DFT results

When MgSe (Fm-3m) is measured, the formation enthalpy is -293 kJ/mol, or -1.52 eV/atom (powder, tabulated experimental enthalpy). According to DFT (PBEsol), zinc-blende MgSe (space group No. 216) has a heat of formation of -1.2 eV per atom.
At the r2SCAN+U level, LiCr(CO3)2 (space group No. 148) shows a heat of formation of -1.9 eV per atom.
At the HSE06 hybrid DFT level, ScTi4Ni4CuGe5 (space group No. 44) shows a heat of formation of -0.7 eV per atom.
According to r2SCAN+U, CaCuO2 (space group Cmcm) has a heat of formation of -2.0 eV per atom.